Simulation summary

With HSE06@PBE, we obtain for B2NP (space group R3m, No. 160) a theoretical bandgap of 1.16 eV.
Calculations on Co2CS (space group Pmn21) with RPBE yield a theoretical bandgap of 0.00 eV.
With DFT (LDA), we obtain for CdPbSeTe (space group R3m, No. 160) (at 2 GPa) a theoretical bandgap of 0.00 eV.
Calculations on Sr2ZrTiO6 (space group P4/mmm) with DFT (LDA) yield a theoretical bandgap of 2.34 eV.
With PBE+D3(BJ), we obtain for LaLuAl2O6 (space group I-42m) (at 3 GPa) a theoretical bandgap of 3.87 eV.
With AM05, we obtain for cubic diamond (carbon) a theoretical bandgap of 4.04 eV. In the lab, C (Fd-3m) shows a band gap of 5.47 eV (diamond, undoped).
Calculations on CdH4Sr (space group Cmc21, No. 36) (at 2 GPa) with r2SCAN+D3(BJ) yield a theoretical bandgap of 1.62 eV.
With DFT-PBE, we obtain for α-Ga4GeO8 (space group C2/m, No. 12) (at 3 GPa) a theoretical bandgap of 2.16 eV.
Calculations on I2P2PtZr (space group Pm, No. 6) with DFT-PBEsol yield a theoretical bandgap of 0.00 eV.
Calculations on fluorite-type platinum dialuminide (space group Fm-3m, No. 225) with WC+SOC yield a theoretical bandgap of 0.00 eV. In the lab, PtAl2 (Fm-3m) shows a band gap of 0 eV (a metal, no gap).
With hybrid DFT (HSE06), we obtain for BiLi2S4Sc (space group C2/m, No. 12) a theoretical bandgap of 2.47 eV.
Calculations on GaInO6Sc2 (space group P-3m1, No. 164) (under biaxial strain of +1% in the (0001) plane) with r2SCAN0 yield a theoretical bandgap of 4.70 eV.
With DFT (LDA), we obtain for CdPb2Se3 (space group Immm, No. 71) (remark: doubtful: the gap is so narrow that the bands may be crossed or inverted) a theoretical bandgap of 0.14 eV.
With GW (G0W0 from LDA), we obtain for MoSeS (space group P-3m1) (+3.6% biaxial strain in the (0001) plane, other dimensions held) (remark: doubtful: the step to a band edge, which was taken from another method's bands, may not hold here) a theoretical bandgap of 0.94 eV. As measured, MoSeS (P3m1) has a band gap of 1.96 eV (film, 1 layer, 13 K, scanning tunnelling spectroscopy).
Calculations on Cu2Mg3O5 (space group I4/mmm, No. 139) with TPSS yield a theoretical bandgap of 0.00 eV.
With optB88-vdW, we obtain for CuMg3O4 (space group Pm-3m, No. 221) (under biaxial strain of +1% in the (001) plane) a theoretical bandgap of 0.00 eV.